Computed values

DFT-r2SCAN gives Cs₂Zr₉C₆Bi₂Te₂ (space group R-3) a density of 6.46 g/cm³, an energy above competing phases of 68 meV/atom, a cohesive energy of 6.02 eV/atom and a states at Fermi level of 0.31 per eV per atom. the study of adsorption in HSE06+D4 (starting from r²SCAN's structures) gives Al₅Ga₂Sc₂(001) (space group P4/mmm) an adsorption energy of Cl by HSE06+D4 of -1.27 eV. DFT-HSE06 gives Al₈V₇O₂₇BF (space group P1) a formation energy of -2.79 eV/atom. r²SCAN+rVV10 predicts that a neutral S vacancy in Ca4Sc7HfZr4AsS23 (space group P1) (S-rich) has a formation energy of 3.97 eV. DFT-r2SCAN predicts that TcFe2Co (space group Fm-3m) has a volume of 12.4 Å³/atom. DFT-HSE06 gives Ba₃SiO (space group R-3c) a theoretical least direct gap of 0.40 eV and a theoretical band gap with spin-orbit coupling of 0.39 eV. As measured, Ba3SiO (orthorhombic inverse perovskite, Pnma) has a band gap of 0.62 eV (ceramic, 300 K, diffuse reflectance). r²SCAN+rVV10 gives AlGa₅Ta₂ (space group P-4m2) a formation energy of -0.27 eV/atom. DFT-HSE06 predicts that SrAs₂O₆ (space group P-31m) has a theoretical least direct gap of 5.87 eV. DFT-r2SCAN gives Ga₃ZnNb₅ (space group P6₃/mcm) a magnetic moment of 0.00 μB/atom. r²SCAN+rVV10 predicts that SnSO₄F₂ (space group P4/n) has a density of 3.16 g/cm³, an energy above competing phases of 31 meV/atom and a cohesive energy of 4.26 eV/atom. DFT-r2SCAN predicts that V_Al[0] in Al₄HfC₄ (space group P6₃mc) has a change of the net moment by a vacancy of 0.00 μB. DFT-r2SCAN predicts that HgBeF4 (space group I41/a) has a volume of 11.2 Å³/atom. DFT-HSE06 predicts that AlInSi₂Te₆ (space group I4/mcm) has a theoretical band gap of 0.64 eV. r²SCAN+rVV10 predicts that D019 MgCd3 (space group P63/mmc) has a magnetic moment of 0.00 μB/atom. RPA, on RPBE's structures gives Pt₂Zr₃C₂(0001) (space group R-3m) (sites: 2) an adsorption energy of CO in the RPA of -0.48 eV. DFT-HSE06 predicts that calcium pyrotantalate (space group P2₁) has a theoretical least direct gap of 4.94 eV and a theoretical band gap with spin-orbit coupling of 4.88 eV.